Calculated properties

When AgAu (space group I4₁/amd, tetragonal) is calculated with DFT (r2SCAN), the volume is 17.4 Å³/atom.
We ran DFT (r2SCAN) on ZrNbGa₆ (space group P4/mmm, tetragonal) and found that its electrons per atom (filled shells, Ga 4p) is 2.0 and its band centre from the Fermi level (filled shells, Ga 4p) is -3.92 eV.
When Cs₆Dy₂₁S₃₄Cl (space group C2/m, monoclinic) is calculated with r2SCAN+rVV10, the volume is 27.3 Å³/atom. Experimentally, it has a volume of 27.45 Å³/atom (293 K, diffraction).
When HTeSe2 (space group C2/m) is calculated with r2SCAN+rVV10, the absorption of a small sphere in water (400 to 700 nm) is 24 μm²/μm³ and the absorption of a small sphere in water (700 to 1350 nm) is 2.1 μm²/μm³.